First-principles data

K3AgH2N2 (R3m) was studied in DFT-PBE, where its formation energy equals 0.16 eV per atom. Mg2Zn2Sn3GeO12 (R3) was studied in DFT-PBEsol (remark: doubtful: it includes the strain energy of another functional's geometry), where its formation energy equals -1.88 eV per atom. SiSe2 (Fdd2, #43) was studied in DFT-PBE (remark: doubtful: it includes the strain energy of another functional's geometry), where its formation energy equals -0.40 eV per atom. As measured, SiSe2 (Ibam) has a formation enthalpy of -180 kJ/mol (298 K, thermochemical tables). ordered GaP0.25As0.5Sb0.25 (Pmm2, #25) was studied in DFT-PBE (remark: doubtful: it includes the strain energy of another functional's geometry), where its formation energy equals -0.28 eV per atom. Within DFT (LDA), β-Ge3N4 (P63/m) (remark: doubtful) is found to have a formation energy of -0.38 eV per atom. Experimentally, Ge3N4 (phase not stated) has a formation enthalpy of -15.1 kcal/mol (298 K). tetragonal NaNbO3 (P4/mbm, #127) was studied in MACE-MPA-0+D3(BJ) (machine-learned potential), where its formation energy equals -2.61 eV per atom. When NaNbO3 (rhombic, Pbcm) is measured, the formation enthalpy is -1325 kJ/mol (298 K). HfBr4 (P2/c) was studied in DFT (LDA) (remark: doubtful: it includes the strain energy of another functional's geometry), where its formation energy equals -1.72 eV per atom. Experiment gives HfBr4 (Pa-3) a formation enthalpy of -767.3 kJ/mol (298.15 K). Cs2SnI6 double perovskite was studied in PET-OMat-S (machine-learned potential), where its formation energy equals -1.06 eV per atom. GeSiN2O (Cm, #8) was studied in DFT-r2SCAN (remark: doubtful: it includes the strain energy of another functional's geometry), where its formation energy equals -1.25 eV per atom. ordered In0.75Ga0.25As0.5Sb0.5 (Pm, #6) was studied in r2SCAN+D3(BJ) (remark: doubtful: it includes the strain energy of another functional's geometry), where its formation energy equals -0.02 eV per atom. Ta2Mo3 (Fmmm) was studied in DFT-PBE, where its formation energy equals -0.06 eV per atom. Within DFT-PBEsol, ordered Hf0.5Zr0.5Si0.5Ge0.5O4 (Pm, #6) (remark: doubtful: it includes the strain energy of another functional's geometry) is found to have a formation energy of -2.81 eV per atom. Zr4Ni7Ge6 (Im-3m, #229) was studied in DFT-r2SCAN (remark: doubtful: it includes the strain energy of another functional's geometry), where its formation energy equals -0.63 eV per atom. Within DFT (LDA), TaWTe4 (Cm, #8) (remark: doubtful: it includes the strain energy of another functional's geometry) is found to have a formation energy of -0.18 eV per atom. Na3SbO3 (I-43m, #217) was studied in DFT-PBEsol, where its formation energy equals -1.56 eV per atom. Within PET-OMAD-S (machine-learned potential), Cu2SnS3 (Cc, #9) is found to have a formation energy of -0.37 eV per atom. Measurements on it find a formation enthalpy of -264 kJ/mol (from its formation enthalpy from sulphides).